monoclinic Rb3KCd2Pb2 (space group Pm, no. 6) was studied in r2SCAN (remark: doubtful: the gap is so narrow that the bands may be inverted), where its mean electron mass equals 0.63 m_e.
tetragonal Pb2Hg2ZnTe5 (space group I-4m2, no. 119) (with the lattice vectors of Cd2Hg2ZnTe5) was studied in r2SCAN, where its mean electron mass equals 0.41 m_e.
tetragonal LiLa2AuO2Se2 (space group P-4m2, no. 115) was studied in TM, where its hole mass (harmonic mean over directions) equals 0.513 m_e.
α-YSF (space group P4/nmm) was studied in CHGNet 0.3.0 (machine-learned potential), where its volume equals 16.5 Å³/atom. Experimentally, YSF (P63/mmc) has a volume of 19.75 Å³/atom (diffraction).